First-principles data

At the HSE06@PBE level, 10H-SiC [P3m1, No. 156] (-2% [0001] uniaxial strain) shows a computed min. direct gap of 4.182 eV. In the lab, unstrained SiC (3C, F-43m) shows a smallest direct gap of 6.0 eV (298 K).

According to GW (G0W0@PBE), ordered Ga$_{0.5}$Al$_{0.5}$Sb [R3m, No. 160] has a computed min. direct gap of 0.628 eV.

At the LDA level, ordered Ga$_{0.5}$Al$_{0.5}$N [P3m1, No. 156] shows a computed min. direct gap of 2.885 eV.

At the PBEsol level, BaTiO$_{2}$S [Pmm2, No. 25] ((010)-plane biaxial strain: -2.4%, cell clamped out of plane) shows a computed min. direct gap of 1.507 eV.

At the AM05 level, NbNO [I41md] (+3% biaxial strain in the (001) plane) shows a computed min. direct gap of 1.242 eV. Experiment gives NbNO (P21/c) a band gap of 2.1 eV (film).

According to r2SCAN, galena (PbS) has a computed min. direct gap of 0.673 eV. Experimentally, PbS (Fm-3m) has a smallest direct gap of 0.41 eV (rocksalt, 300 K).

According to r2SCAN+D3(BJ), AsGaSe2Te [R3m] (on the lattice of SbGaSe2Te) has a computed min. direct gap of 0.581 eV.

At the PBE level, YNbO4 [P-4m2] shows a computed min. direct gap of 2.124 eV. Experimentally, YNbO4 (monoclinic fergusonite, C2/c) has a band gap of 4.55 eV (powder, UV-vis diffuse reflectance).

At the GFN1-xTB (tight binding) level, ordered W$_{0.5}$Mo$_{0.5}$S$_{1.75}$Se$_{0.25}$ [Pm, No. 6] (-2% [010] uniaxial strain) shows a computed min. direct gap of 1.591 eV.

At the r2SCAN+D3(BJ) level, Hf$_{4}$PtS$_{2}$Se$_{8}$ [P3m1, No. 156] shows a computed min. direct gap of 1.216 eV.

According to r2SCAN0, YSc4GaN6 [P4mm] has a computed min. direct gap of 1.982 eV.

According to HSE06@PBE, Ir2Pb2O7 [Fd-3m] has a computed min. direct gap of 0.806 eV.

At the HSE06@PBE level, ordered Sn$_{0.75}$Ge$_{0.25}$O$_{2}$ [P2, No. 3] (-1% [010] uniaxial strain) shows a computed min. direct gap of 3.067 eV.

At the HSE06+D3(BJ) level, HfZrO4 [P-4m2] (+2.4% biaxial strain in the (001) plane, other dimensions held) shows a computed min. direct gap of 5.678 eV.

At the PBE level, Cu$_{3}$TaS$_{4}$ [P-43m, No. 215] (keeping the Cu$_{3}$TaSe$_{4}$ lattice) shows a computed min. direct gap of 2.311 eV.

At the PBE0 level, MgZnO2 [C2/m] (+3% uniaxial strain along [010]) shows a computed min. direct gap of 4.420 eV. Measurements on MgZnO2 (alloy, P63mc) find a band gap of 4.5 eV (film).